Crystal, Symmetry, System, Functional, Remark, Mean atomic volume [Å^3/atom], lab value
Y2RhGa3 intermetallic, Cm, -, r2SCAN, -, 19.7, -
SnFe3Ge2, P6/mmm, -0.5% uniaxial strain along [11-20], r2SCAN, -, 15.7, -
Ge3N2, R-3m, -, OFR2, -, 12.8, -
MgCd2STe2, C2, -, r2SCAN, -, 27.8, -
ordered Ta0.5Nb0.5Bi, Pmm2, (010) in-plane biaxial strain of -2%, PBEsol, doubtful: it relaxed to a cell whose proportions differ from the given one's by over 8%, 22.0, -
Ga5AlP2As4, R3, -, HSE06, -, 22.1, -
Heusler ZrAu2In, -, -, SCAN, -, 19.0, volume 19.05 Å³/atom (diffraction)
lutetium indium tin oxide Lu2InSn3O6, C2/m, (010) in-plane biaxial strain of -3%, r2SCAN, -, 15.8, -
ordered TiSb0.5P0.5, P63/mmc, -, optB86b-vdW, -, 17.9, -
ordered Ga0.5In0.5F2, C2/c, -, PET-MAD-S 1.6 (machine-learned potential), -, 14.2, -
Mg2Y2LuIn, P-3m1, +1.5% biaxial strain in the (0001) plane, HSE06, -, 27.2, -
Ba4SnGeSeS7, P1, -, HISS, -, 29.4, -
Hf2V, P4/nmm, -, r2SCAN, -, 19.3, -
K2Na2OSe, P4mm, (100) in-plane biaxial strain of -1.6%, r2SCAN, -, 21.9, -
calcium tantalum oxide CaTa2O6, P4/mmm, -, SevenNet-l3i5 (machine-learned potential), -, 13.8, CaTa2O6 (Pnma): volume 12.41 Å³/atom (diffraction)
NiAu5Pd2, C222, -, PET-OMat-S (machine-learned potential), -, 16.4, -
Cu2ZnSiSeSTe2, Cm, -, r2SCAN, -, 22.9, -
niobium tungsten tantalum carbide Nb2WTaC4, Cm, -, rev-vdW-DF2, -, 11.3, -
CuGeF6, P-1, -1% biaxial strain in the (001) plane, PBEsol, -, 11.9, -
Gd2MnFe2 intermetallic, Immm, -, PET-OMat-S (machine-learned potential), -, 18.6, -
yttrium scandium gallium nitride YSc2GaN4, Cmmm, (001) in-plane biaxial strain of -2.4%, r2SCAN, -, 11.4, -
Be3CdSe2Te2, C2, -, TM, -, 21.9, -
Al2Se2Te, Immm, -, HSE06, -, 23.8, -
InAl4P2Sb3, Cm, -, r2SCAN-L, -, 26.2, -
MgSnAsSb, R3m, -, TM, -, 30.2, -
RbCs2OCl, P4/mbm, -, PBEsol+D3(BJ), -, 31.5, -
potassium thorium bromide K2ThBr6, P-31m, under uniaxial strain of -2% in the [11-20] direction, r2SCAN+rVV10+SOC, -, 39.1, -
TaWMoC3, R3, -, LDA, -, 10.5, -
CsCl-type NiMn, -, -, PBEsol, -, 11.8, volume 13.23 Å³/atom (diffraction)
YPb2 intermetallic, Cmcm, -, HSE06, -, 28.3, volume 27.77 Å³/atom (diffraction)
Mg2Al2S3Te2, P-3m1, -, optB86b-vdW, -, 24.0, -
Ga2AlNAs2, I-4m2, at 2.5 GPa, HSE06, -, 18.0, -